Simulation summary

compound	space group	system	theory	remark	result	experiment
AgFeTaO4	P4322	-	PBE+U	-	a-axis lattice constant 6.584 Å; c lattice constant 8.499 Å	-
cubic AuCo₄GaS₈	F4̄3m, No. 216	under an applied pressure of 8 GPa	GGA-PBEsol	-	computed minimum direct band gap 0.617 eV	-
Li2BiNbO6	R3	-	GGA-PBE	-	theoretical density 5.998 g/cm^3; mean NN distance 1.984 Å; a-axis lattice constant 5.279 Å; c lattice constant 14.17 Å; average Bi-site bond length (6 nearest neighbors) 2.139 Å	-
tetragonal KCdBi	P4/nmm, No. 129	-	r²SCAN	-	incompressibility 22 GPa	-
rhombohedral PbSiAs₂	R3m, No. 160	under an applied pressure of 1.5 GPa	r2SCAN+D3(BJ)	-	computed Eg 0.00 eV	-
AuPdSn2	P-3m1	-	GGA-PBEsol	-	DOS within ~0.2 eV of EF 0.354 states/eV per atom; average band velocity magnitude at EF 9.389 10⁵ m/s	-
Zn3S2Se	P3m1	-	HSE	-	computed minimum direct band gap 2.818 eV	-
θ-tantalum nitride	P6̄m2, No. 187	-	GGA-PBEsol	without LO-TO splitting	ω_max(Γ) 555 cm^-1	-
FeCoPd2	Fm-3m	-	r²SCAN	-	total magnetic moment per atom 1.46 μB per atom	-
orthorhombic Ba₂SrTi₃O₉	Pmm2, No. 25	-	r²SCAN	-	conduction-band effective mass 0.65 m_0	-
alpha-strontium disilicide	-	-1.5% isotropic strain within the (111) plane	GGA-PBEsol	-	computed Eg 0.00 eV	unstrained SrSi2 (P4132): band gap 0.04 eV (infrared optical conductivity)
MoReSe4	P-6m2	-	optB88-vdW	doubtful: it includes the strain energy of another functional's geometry	enthalpy of formation -0.35 eV/atom	-
cubic ordered Sn₀.₅Si₀.₅O₂	F4̄3m, No. 216	under an applied pressure of 1.5 GPa	B3LYP	-	computed minimum direct band gap 5.221 eV	-
trigonal ScInAl₂N₄	P3m1, No. 156	-	PET-OMAD-S (machine-learned potential)	-	elastic constant C44 52.58 GPa; ν_VRH 0.324; polycrystalline longitudinal sound velocity 7.471 km s⁻¹; aggregate shear-wave velocity VS 3.815 km s⁻¹; θD from the mean sound velocity 546.9 K	-
hexagonal Co₃Pd	P6̄m2, No. 187	-	MACE-MPA-0 (machine-learned potential)	-	lowest ω_opt(Γ) (< 0 if imaginary) 93.28 cm^-1	-
GeSi3	P3m1	+2.4% biaxial strain in the (0001) plane	PET-OMat-S (machine-learned potential)	without LO-TO splitting	ω_max(Γ) 457 cm^-1	Si0.75Ge0.25 (diamond-type random alloy, Fd-3m): highest zone-centre phonon 502 cm⁻¹ (film, 300 K, Raman scattering)
trigonal ordered AlP₀.₅As₀.₅	P3m1, No. 156	-	LDA	-	enthalpy of formation -0.53 eV/atom	-
Cr12AsP6	P-6	-	GGA-PBE	-	max. atomic spin moment ms 2.210 μ_B	-
InGaSe2	-	sheet	GGA-PBE	without LO-TO splitting	ω_max(Γ) 261 cm^-1	-
orthorhombic BaSrZrTiO₆	Pmmm, No. 47	uniaxially strained by -2.4% along [010]	GGA-PBE	-	longest Sr bond length in the first coordination shell 2.908 Å; mean transverse strain ε_trans 0.615 %	-
orthorhombic FeCo₂Ni₄Au	Pmm2, No. 25	-	GGA-PBEsol	-	total magnetic moment per atom 1.02 μB per atom	-
herzenbergite (tin monosulfide)	-	+2.4% biaxial strain parallel to (100), zero out-of-plane strain	LDA	without LO-TO splitting	ω_max(Γ) 279 cm^-1	-
rhombohedral Hf₃Zr₂B₄N	R3m, No. 160	-	GGA-PBEsol	-	theoretical density 9.584 g/cm^3; mean NN distance 2.358 Å; a-axis lattice constant 3.343 Å; c lattice constant 41.64 Å; average B-site bond length (6 nearest neighbors) 2.393 Å	-
rhombohedral YAgOSe	R3m, No. 160	under an applied pressure of 8 GPa	PET-OMAD-S (machine-learned potential)	-	volume 16.5 Å^3/atom	-